crystal & symmetry & case & theory & remark & result & expt. \\
\hline
Cd1 Hg2 Se3 & Cmc2₁ & - & Stillinger-Weber (force field) & - & polycrystalline transverse sound velocity 1.741 km s⁻¹; Debye characteristic temperature from elastic data 190.9 K & - \\
Al2 As1 In3 P4 & Imm2 & - & HSE12 & - & calculated Eg (direct) 2.229 eV & - \\
Co1 Cu1 Pt1 & P4mm & (110) face, film thickness 3.8 Å & DFT-HSE06 & - & calculated Eg 0.00 eV & - \\
Au1 Cu1 In1 Y1 & - & (110) surface slab, ≈10-Å-thick layer & DFT-HSE06 & doubtful & DOS near EF (about ±0.2 eV) 0.429 states/eV per atom & - \\
Sc2Pd2Ga & Immm & - & DFT-PBEsol & - & Debye characteristic temperature from elastic data 263.9 K & - \\
Co5 Mo1 Ti1 W1 & Amm2 & - & DFT-r2SCAN & - & calculated Eg 0.00 eV & - \\
Co1 Ni1 Si3 Zr3 & Amm2 & Au-on-Ni substitution, sublattice concentration 1/6 & DFT-PBEsol & - & DOS near EF (about ±0.4 eV) 0.685 states/eV per atom & - \\
Cu2 Fr1 Li1 Na2 P2 & C2/m & - & DFT-HSE06 & - & calculated Eg 1.46 eV & - \\
As1 Mg1 Ru1 & P6̄2m & (101̄0) face, film thickness 5.8 Å & HSE12 & doubtful: it includes the strain energy of another functional's geometry & surface formation energy 1.62 J/m2 & - \\
scheelite-type yttrium orthovanadate & - & Pb-on-Y substitution, sublattice concentration 1/8 & DFT-HSE06 & - & calculated widest band gap in the vicinity of the Fermi level 2.511 eV; calculated energy gap between occupied and unoccupied states 0.000 eV & undoped YVO4 (I41/amd): optical gap 4.0 eV (absorption edge, approximate) \\
L12 TaRh3 & Pm-3m & - & DFT-r2SCAN & - & cell volume per atom 14.4 Å³ per atom & volume 14.38 Å³/atom (diffraction) \\
CeNiB4 & I4/mmm & neutral B vacancy (4-fold site), 24-atom cell & DFT-r2SCAN & - & DOS near EF (about ±0.4 eV) 0.929 states/eV per atom & - \\
Ga1 In5 P4 Sb2 & Cm & Pb-on-In substitution (site 2 of 5), sublattice concentration 1/15 & DFT-HSE06 & doubtful: it includes the strain energy of another functional's geometry & substitutional energy 1.61 eV & - \\
B2 Ti3 & P4/mbm & Zr-on-Ti substitution (12-fold site), sublattice concentration 1/18 & MS1 & doubtful: it includes the strain energy of another functional's geometry & substitutional energy 0.85 eV & - \\
Co1 Ni1 Pt2 & P4/mmm & - & DFT-r2SCAN & - & DOS near EF (about ±0.4 eV) 0.898 states/eV per atom; spin polarisation in the vicinity of the Fermi level -66.22 %; largest atomic spin magnetic moment 2.200 μB & - \\
Mg1 O6 Si2 Zn1 & C2/c & (001) face, film thickness 9.9 Å & r²SCAN+D3(BJ) & - & surface formation energy 1.54 J/m2 & - \\